Simulation summary

chalcopyrite MgSiAs2 (I-42d), (110) surface, 4.2 Å film; DFT (PBEsol); electron affinity (EA): 4.27 eV
ordered Ge$_{0.75}$Si$_{0.25}$ (11$\bar{2}$0) surface (P3m1, trigonal), H-terminated 8.0 Å slab; HSE06 hybrid DFT; electron affinity (EA): 3.08 eV
ordered Ge$_{0.4}$Si$_{0.6}$ (001) surface (C2/m, monoclinic), H-terminated 10.6 Å slab; DFT (PBEsol); electron affinity (EA): 3.73 eV
ordered Hf$_{0.5}$Zr$_{0.5}$SSe (Cm, monoclinic), two-dimensional (2D) nanosheet, 2 monolayers; PBE+D3(BJ); electron affinity (EA): 5.16 eV
rhombohedral GeSe (R3m), sheet, 3 layers; rev-vdW-DF2 (remark: doubtful); electron affinity (EA): 5.33 eV; vs experimental value: GeSe (Pnma): electron affinity = 4.27 eV (ionisation energy less the band gap)
rock-salt NaCl (Fm-3m), (001) surface, 8.4 Å film; HSE06@PBE; electron affinity (EA): 1.38 eV; vs experimental value: NaCl (rock salt, Fm-3m): electron affinity = 0.5 eV (single crystal, from lowering of Na work function at Na colloids in NaCl, photoconductivity versus photoemission threshold)
PbCdSSe (R3m), (11-20) surface, 8.2 Å film; optB86b-vdW; electron affinity (EA): 3.78 eV
caesium selenide (Cs$_2$Se) (Pnma, orthorhombic), (001) surface plane, t$_{film}$ = 5.3 Å; DFT-LDA; electron affinity (EA): 1.27 eV
ordered Si$_{0.5}$Ge$_{0.5}$ (11$\bar{2}$0) surface (R$\bar{3}$m, rhombohedral), H-terminated 6.0 Å slab; DFT (PBE); electron affinity (EA): 3.33 eV
rubidium fluoride (RbF) (Fm$\bar{3}$m, cubic), (001) surface plane, t$_{film}$ = 13.7 Å; PBE+D3(BJ); electron affinity (EA): 0.80 eV
Ga$_2$AlPAs$_2$ (11$\bar{2}$0) surface (P3m1, trigonal), t$_{film}$ = 7.9 Å; SCAN; electron affinity (EA): 4.13 eV
cuprite (dicopper oxide), (111) surface plane, t$_{film}$ = 7.5 Å; DFT (PBE); electron affinity (EA): 4.33 eV; vs experimental value: Cu2O (cuprite, Pn-3m): electron affinity = 3.1 eV (300 K, approximate value)
Li$_3$PS$_2$Se$_2$ (110) surface (Fmm2, orthorhombic), t$_{film}$ = 14.4 Å; HSE06@PBE (remark: doubtful: the step to a band edge, which was taken from another method's bands, may not hold here); electron affinity (EA): 3.45 eV
In$_3$P$_2$As (100) surface (I$\bar{4}$m2, tetragonal), t$_{film}$ = 4.3 Å; HSE06@PBE; electron affinity (EA): 3.32 eV
CdSb$_2$ (100) surface (Pna2$_1$, orthorhombic), t$_{film}$ = 22.7 Å; r2SCAN meta-GGA; electron affinity (EA): 3.56 eV
2H delafossite AuAlO$_2$ (10$\bar{1}$0) surface, t$_{film}$ = 12.7 Å; HSE06@PBE; electron affinity (EA): 4.21 eV
ZrSiN$_2$F$_2$, slab model of the (010) surface, ~7 Å thick, indexed on the ordered crystal's axes, outermost F replaced by Br; PW91; electron affinity (EA): 3.02 eV
LiBaBi (10$\bar{1}$0) surface (P$\bar{6}$2m, hexagonal), t$_{film}$ = 7.3 Å; DFT-LDA; electron affinity (EA): 2.58 eV
carbon (C) (Fd$\bar{3}$m, cubic), (111) surface plane, H-terminated 4.1 Å slab; LAK; electron affinity (EA): 0.74 eV
Pb$_2$SnSeTe$_2$ (100) surface (Imm2, orthorhombic), t$_{film}$ = 8.9 Å; revTPSS; electron affinity (EA): 3.80 eV
AuInSe$_2$ (11$\bar{2}$0) surface (R3m, rhombohedral), t$_{film}$ = 8.6 Å; DFT (PBE); electron affinity (EA): 4.18 eV
AlBAs2 (R3m), (11-20) surface, 16.7 Å film; HSE06@PBE; electron affinity (EA): 4.08 eV
beta-trisilicon tetranitride (0001) surface (P6$_3$/m, hexagonal), t$_{film}$ = 7.3 Å; DFT (PBEsol); electron affinity (EA): 3.98 eV; vs experimental value: Si3N4 (amorphous): electron affinity = 2 eV
BiSb$_3$Te$_6$ (Pm, monoclinic), two-dimensional (2D) nanosheet, 2 monolayers; HSEsol; electron affinity (EA): 4.35 eV